Sr₃Ir₂O₇ [P2/c] / r2SCAN+rVV10 / maximum atomic magnetic moment μ_max: 0.34 Bohr magnetons / magnetisation μ_0M: 0.00 T / energy by which FM order is favored over the best competing order: -4 meV per magnetic atom; vs experimental value: Sr3Ir2O7 (Ccce): ordered moment = 0.36 μB (for Ir)
MgMo₂O₄ [Fd3̄m] / r2SCAN+U / maximum atomic magnetic moment μ_max: 1.75 Bohr magnetons / magnetisation μ_0M: 0.00 T / energy by which FM order is favored over the best competing order: -217 meV per magnetic atom